Computed values

[HSE03] AgO3Se in P21/m, monoclinic: computed band gap = 0.0 eV
[DFT (r2SCAN)] TiTaNbRu3 in P4mm, (110) surface, 8.6 Å film: mean distance to the nearest neighbour = 2.606 Å, distance between the film's outermost nuclei = 6.726 Å, shortest distance between two atoms = 2.539 Å
[DFT (PBEsol)] GaAl7N8 (gallium aluminum nitride) in Fmm2, orthorhombic, neutral aluminum vacancy defect (site 2 of 4), simulation box of 48 atoms (remark: doubtful: the moment doesn't fit the electron count, so bands are partly filled on this k-mesh): computed widest gap near the Fermi level = 2.902 eV, computed gap between filled and empty levels = 0.000 eV
[DFT (r2SCAN)] I2NbSe2, neutral selenium vacancy defect (site 1 of 2) in a sheet, simulation box of 30 atoms (remark: doubtful): ionization energy = 5.4 eV
[hybrid DFT (HSE06)] Mg-Pd-Au compound Mg2PdAu6 in C2/m, monoclinic, (010) surface, 5.9 Å thick: computed band gap = 0.0 eV
[DFT (PBEsol)] Fe2Pd3Au in P4/mmm: elastic constant C13 = 159.8 GPa, elastic constant C33 = 254.2 GPa, elastic constant C44 = 86.20 GPa, largest spin moment on one atom = 2.999 μB, Poisson's ratio (Hill average) = 0.341, longitudinal speed of sound in a polycrystal = 4.777 km/s
[DFT (PBEsol)] AsIn4N2Sb in Pmm2, orthorhombic, neutral arsenic vacancy defect, simulation box of 32 atoms: density of states within about 0.4 eV of the Fermi level = 0.198 states/eV per atom
[DFT (r2SCAN)] Nb-W-Co compound Nb2WCo9 in R3m, rhombohedral, neutral niobium vacancy defect (site 2 of 2), simulation box of 36 atoms: density of states within about 0.4 eV of the Fermi level = 0.687 states/eV per atom, spin polarisation near the Fermi level = -52.56 %, net spin moment of the cell = 21.37 μB, largest spin moment on one atom = 1.483 μB
[DFT (r2SCAN)] Pd-Cu-Sn compound Pd4CuSn in C2/m, monoclinic: density of states within about 0.4 eV of the Fermi level = 0.415 states/eV per atom
[DFT (r2SCAN)] Cs2Ge3Te5 in C2/m, Al substituting for Ge (6-fold site), 1 in 9: lattice constant a = 17.61 Å, lattice constant b = 4.450 Å, lattice constant c = 11.27 Å, mean distance from the doped site to its 6 nearest neighbours = 2.850 Å, change in volume per atom = 0.382 %
[WC] NiGe4 (nickel germanide) in P4/nbm, tetragonal, (001) surface, 10.4 Å thick (remark: doubtful: it includes the strain energy of another functional's geometry): surface energy = 0.7 J/m2
[HISS] LiInS2 in Pna21, (100) surface, 6.9 Å film: electron affinity = 3.7 eV
[DFT (r2SCAN)] antiperovskite Co3CuN, neutral copper vacancy defect, 35-atom supercell, referenced to the pure elements (remark: doubtful): formation energy = 0.9 eV
[hybrid DFT (HSE06)] YAgS2 (yttrium silver sulfide) in P2/m, monoclinic, (100) surface, 6.5 Å thick: ionization energy = 5.5 eV
[DFT (PBEsol)] Zr-Pt-Zn-In compound ZrPtZnIn in F-43m, cubic, (110) surface, 9.3 Å thick (remark: doubtful): density of states within about 0.2 eV of the Fermi level = 0.326 states/eV per atom
[hybrid DFT (HSE06)] Pd3S4 in Fd-3m, Cl substituting for S, 1 in 32: density of states within about 0.4 eV of the Fermi level = 0.281 states/eV per atom
[DFT (PBEsol)] Pt2Bi3Te (platinum bismuth telluride) in P-3, trigonal, tellurium-site phosphorus, on 1 of 6 sublattice sites (remark: doubtful): density of states within about 0.4 eV of the Fermi level = 0.492 states/eV per atom
[optB88-vdW] CuBC4N4 in P-43m, Ni substituting for B, 1 in 4: net spin moment of the cell = 1 μB, largest spin moment on one atom = 0.168 μB
[vdW-DF] Mg-La-Cu-Zn compound MgLaCuZn in F-43m, cubic, (110) surface, 4.9 Å thick: work function = 2.2 eV
[WC] SrLaCuTe3 (strontium lanthanum copper telluride) in P-1, triclinic, neutral copper-on-lanthanum antisite defect, 36-atom supercell, referenced to the pure elements (remark: doubtful: it includes the strain energy of another functional's geometry): formation energy = 5.8 eV
[AM05] wolframite-type GaTaO4 in P2/c: computed widest gap near the Fermi level = 3.527 eV, computed gap between filled and empty levels = 3.527 eV; vs measured: band gap = 4.61 eV (powder, diffuse reflectance)
[r2SCAN-L] La3InO (lanthanum indium oxide) in R-3m, rhombohedral, indium-site thallium, on 1 of 7 sublattice sites (remark: doubtful: it includes the strain energy of another functional's geometry): substitution energy = 0.4 eV
[DFT (LDA)] Al2CaIn2Se4SrTe4 in P2, monoclinic (remark: doubtful: it includes the strain energy of another functional's geometry): formation energy = -0.9 eV/atom
[vdW-DF-C09] Li-Nb-Ir-Al compound LiNbIrAl in F-43m, cubic, (110) surface, 6.5 Å thick: work function = 3.4 eV
[r2SCAN+D3(BJ)] BaSnS3 (barium tin sulfide) in Pnma, orthorhombic, (001) surface, 14.5 Å thick: surface energy = 0.8 J/m2
[DFT (PBEsol)] Ni2AuCuSn4 in P-3m1: elastic constant C33 = 183.0 GPa, elastic constant C44 = 65.20 GPa, Poisson's ratio (Hill average) = 0.325, longitudinal speed of sound in a polycrystal = 4.217 km/s, transverse speed of sound in a polycrystal = 2.148 km/s, elastic Debye temperature = 271.9 K
[OFR2] Nb-Au compound NbAu2 in P6/mmm, hexagonal, niobium-site cadmium, on 1 of 9 sublattice sites (remark: doubtful: it includes the strain energy of another functional's geometry): substitution energy = 1.0 eV
[TM] GeK2MgSe4 in I-42m, tetragonal, (100) surface, 11.9 Å thick (remark: doubtful: it includes the strain energy of another functional's geometry): surface energy = 0.3 J/m2
[hybrid DFT (HSE06)] Ta-Al compound TaAl in I41/amd, tetragonal, (110) surface, 11.1 Å thick: computed band gap = 0.0 eV; vs measured: bulk TaAl (phase not stated): band gap = 0 eV (metallic, no gap)
[mBEEF] Ir-Rh compound IrRh3 in Pm-3m, cubic (remark: doubtful: it includes the strain energy of another functional's geometry): formation energy = 0.0 eV/atom
[r2SCAN+rVV10] Fe-Pt-Ni compound FePt3Ni4 in Immm, orthorhombic, (010) surface, 5.6 Å thick: work function = 5.2 eV
[hybrid DFT (HSE06)] ScFeGe (scandium iron germanide) in P4/nmm, tetragonal, iron-site chromium, on 1 of 8 sublattice sites: density of states within about 0.4 eV of the Fermi level = 0.349 states/eV per atom, spin polarisation near the Fermi level = -12.54 %, net spin moment of the cell = 23.1 μB, largest spin moment on one atom = 3.034 μB